DFT results

crystal & symmetry & case & method & volume [Å^3/atom] & expt. \\
\hline
monoclinic Co$_{5}$MnO$_{12}$ & C2/m & - & PBE+D3(BJ) & 10.2 & - \\
rhombohedral CoPd & R-3m & at 3 GPa & EAM (force field) & 13.0 & - \\
SnSi2O6 & C2 & - & DFT-PBE & 14.9 & - \\
cubic CsO$_{4}$Cl & - & +1% uniaxial strain along [110] & DFT-r2SCAN & 20.3 & unstrained CsO4Cl (F-43m): volume = 21.01 Å³/atom (diffraction) \\
trigonal Cd$_{2}$SeTe & P3m1 & +2.25% biaxial strain in the (0001) plane & LAK & 34.8 & - \\
cubic TaRu$_{3}$ & Pm-3m & - & SevenNet-0 (machine-learned potential) & 14.9 & - \\
Sb2O3 & P42/mcm & - & MACE-MPA-0 (machine-learned potential) & 15.3 & Sb2O3 (Fd-3m): volume = 17.10 Å³/atom (diffraction) \\
trigonal PtZnSn$_{2}$ & P-3m1 & - & DFT-PBE & 21.9 & - \\
hexagonal MoB$_{2}$ & P6$_{3}$/mmc & +0.75% uniaxial strain along [1-100] & DFT-r2SCAN & 9.2 & unstrained MoB2 (P6/mmm): volume = 8.27 Å³/atom (diffraction) \\
orthorhombic HfF$_{2}$I$_{2}$ & Cmmm & at 1.5 GPa & PET-OMAD-S+D3(BJ) (machine-learned potential) & 28.1 & - \\
monoclinic Al$_{2}$PAs & Cm & +0.5% uniaxial strain along [100] & MACE-MPA-0+D3(BJ) (machine-learned potential) & 21.4 & - \\
Ti4CP2 & P-62m & - & DFT-PBE & 13.7 & - \\
monoclinic HfTi$_{2}$Nb$_{3}$N$_{6}$ & C2/m & -1% uniaxial strain along [001] & SevenNet-0 (machine-learned potential) & 10.7 & - \\
hexagonal Ge$_{3}$Si$_{3}$P$_{8}$ & P-6 & - & PET-OMat-S (machine-learned potential) & 23.0 & - \\
monoclinic Sn$_{3}$GeSi$_{2}$N$_{8}$ & Pm & +0.5% biaxial strain in the (100) plane & DFT-PBE & 14.1 & - \\
tetragonal NbNi$_{9}$Al$_{2}$ & P4/mmm & +1.5% uniaxial strain along [100] & optB88-vdW & 11.8 & - \\
trigonal Pt$_{2}$Si$_{3}$C$_{3}$Sn$_{2}$ & P3m1 & -1.2% biaxial strain in the (11-20) plane & rVV10 & 15.3 & - \\
BaSrZr2O6 & P4/mmm & - & DFT (LDA) & 14.1 & - \\
monoclinic CdHgTe$_{2}$ & Cm & - & DFT-r2SCAN & 35.4 & - \\
BaHCl & P4/nmm & - & r2SCAN+rVV10 & 22.8 & volume = 23.29 Å³/atom (diffraction) \\
orthorhombic Pb$_{2}$In$_{2}$O$_{5}$ & Ima2 & - & SevenNet-l3i5 (machine-learned potential) & 16.8 & - \\
ScAlP2 & P3m1 & - & PET-OMat-S (machine-learned potential) & 23.5 & - \\
rammelsbergite (NiAs$_{2}$) & - & - & DFT (LDA) & 15.6 & volume = 16.29 Å³/atom (diffraction) \\
trigonal Zn$_{5}$HgTe$_{6}$ & P3m1 & - & SevenNet-0 (machine-learned potential) & 30.6 & - \\